Simulation summary

orthorhombic CGe4Si4Sn (100) (space group Imm2, No. 44), 5.7-Å-thick slab by PET-OMAD-S (machine-learned potential) -> surface energy 0.95 J/m2
HfO2 (space group Pca21), (100) surface, 7.8 Å film by DFT-PBEsol -> mean distance to the nearest neighbour 1.994 Å, distance between the film's outermost nuclei 7.293 Å, shortest distance between two atoms 1.964 Å
trigonal tellurium (0001) (space group P3121, No. 152), 5.9-Å-thick slab by DFT-PBE -> ionization potential 5.33 eV [lab value: Te (P3121): ionisation energy 4.9 eV (photoemission threshold)]
fluorite-type cobalt disilicide (space group Fm-3m, No. 225) by DFT-PBEsol -> formation energy -0.58 eV/atom [lab value: formation enthalpy -98.7 kJ/mol (powder, 298 K, Knudsen effusion mass spectrometry)]
rhombohedral ordered Si0.5Ge0.25Sn0.25 (space group R3m, No. 160) by DFT-PBE -> lattice constant a 4.111 Å, lattice constant c 20.33 Å, density 4.144 g/cm³, mean distance to the nearest neighbour 2.473 Å, shortest distance between two atoms other than H 2.414 Å
CuPt-ordered InAs0.5Sb0.5 (11-20) (space group R3m, No. 160), 8.9-Å-thick slab by DFT-r2SCAN -> ionization potential 4.95 eV
rhombohedral Al4C5Hf2 (space group R-3m, No. 166), neutral vacancy on the C sublattice (next to 3 Al and 3 Hf), 33-atom supercell, elemental reference states by SevenNet-l3i5 (machine-learned potential) -> formation energy 1.11 eV
rocksalt yttrium antimonide (001) (space group Fm-3m, No. 225), 9.2-Å-thick slab by SevenNet-0 (machine-learned potential) -> surface energy 0.54 J/m2
orthorhombic HO2Sc (space group Cmc21, No. 36), two-dimensional structure, 2-layer slab by rev-vdW-DF2 -> electron effective mass 0.92 m_e
monoclinic AsFe2S2Sb (space group Pc, No. 7) by DFT-PBE -> formation energy -0.39 eV/atom
Nb2Br3Cl5 (space group P1) by vdW-DF-cx -> electron effective mass 1.71 m_e
rocksalt lanthanum monotelluride (110) (space group Fm-3m, No. 225), 11.3-Å-thick slab by DFT (LDA) -> computed band gap 0.00 eV [lab value: bulk LaTe (NaCl type, Fm-3m): band gap 0 eV (a metal, no gap)]